Computed values

With HSE06, we obtain for Re substituting for Fe (8-fold site) in Fe3Al2Si3 (space group P-1) (1 in 18) a computed width of the largest electronic gap close to E_F of 0.785 eV and a computed energy separation between the highest filled and lowest empty states of 0.000 eV. Experimentally, undoped Fe3Al2Si3 (P-1) has a band gap of 0.18 eV (polycrystal, Arrhenius plot of resistivity).